Simulation summary

1. Cd3Zr8Mg2Na2N4 (space group P3m1, #156): r2SCAN heat of formation -0.86 eV atom⁻¹
2. Ga9Mn2 (space group P21/c, #14): r2SCAN heat of formation -0.02 eV atom⁻¹
3. Ga6ZnNi4Ge2 (space group R-3m, #166): r2SCAN heat of formation -0.19 eV atom⁻¹
4. α-copper(II) orthovanadate: r2SCAN+U+rVV10 heat of formation -1.62 eV atom⁻¹
5. Zr6Pd16Al7 (space group Fm-3m): LDA heat of formation -0.89 eV atom⁻¹
6. YAM (YAM): HSEsol heat of formation -3.63 eV atom⁻¹
7. Al16CuPd6Sc6 (space group Fm-3m, #225): r2SCAN heat of formation -0.71 eV atom⁻¹
8. ZrHfGeO6 (space group P321, #150): r2SCAN heat of formation -3.08 eV atom⁻¹
9. Li2GeSe3 (space group Cmc21, #36): r2SCAN heat of formation -0.90 eV atom⁻¹
10. NiIrSb2 (space group P-3m1): r2SCAN heat of formation -0.27 eV atom⁻¹
11. VTaAl2N4 (space group Pmmn, #59): r2SCAN heat of formation -1.38 eV atom⁻¹
12. ZnSm2BaSe5 (space group I4/mcm, #140): r2SCAN+rVV10 heat of formation -1.94 eV atom⁻¹
13. Na3Cs6Cl2 (space group P4/mbm, #127): r2SCAN+rVV10 heat of formation -0.76 eV atom⁻¹
14. ZnBaOTe (space group Cmcm, #63): r2SCAN heat of formation -1.79 eV atom⁻¹
15. Zr5Se4 (space group I4/m, #87): r2SCAN heat of formation -1.28 eV atom⁻¹
16. C15 Ir2La: r2SCAN heat of formation -0.78 eV atom⁻¹
17. ScAuZnBa2O3 (space group P4/nmm, #129): r2SCAN heat of formation -2.46 eV atom⁻¹
18. orthorhombic lanthanum indate: r2SCANh heat of formation -2.82 eV atom⁻¹
19. AlCuPt4 (space group Cm, #8): LDA heat of formation -0.49 eV atom⁻¹
20. Co2LiGe (space group Fm-3m, #225): r2SCAN heat of formation -0.07 eV atom⁻¹
21. AgLa5S8 (space group I-4, #82): r2SCAN+rVV10 heat of formation -2.27 eV atom⁻¹
22. bismuth niobate (BiNbO4) (space group P2/c, #13): r2SCAN heat of formation -2.29 eV atom⁻¹
23. Ta16W16O87Te (space group R3m): r2SCAN heat of formation -2.61 eV atom⁻¹
24. silicon carbide (SiC) (space group P-6m2, #187): HSE06 heat of formation -0.21 eV atom⁻¹ [experiment: SiC (F-43m): formation enthalpy = -73.1 kJ/mol (give or take 0.033, at 298 K)]
25. ZnMg11P4N4 (space group P1, #1): r2SCAN heat of formation -0.82 eV atom⁻¹
26. boron monoselenide (BSe) (space group P63/mmc, #194): vdW-DF-cx heat of formation -0.16 eV atom⁻¹
27. Ba7Ca8Pd(O2)16 (space group P1), no spin: PBE0 heat of formation -1.77 eV atom⁻¹
28. Ge3SbAs2 (space group C2/m, #12): r2SCAN+rVV10 heat of formation 0.00 eV atom⁻¹
29. half-Heusler PdZrGe: r2SCAN+rVV10 heat of formation -0.86 eV atom⁻¹
30. RhNbSi (space group Pnma, #62): revTPSS heat of formation -0.96 eV atom⁻¹
31. Nb2Cu2Se3S (space group P21/c, #14): r2SCAN+rVV10 heat of formation -0.79 eV atom⁻¹
32. Mg3Mo7O24 (space group R-3c): r2SCAN+U heat of formation -2.07 eV atom⁻¹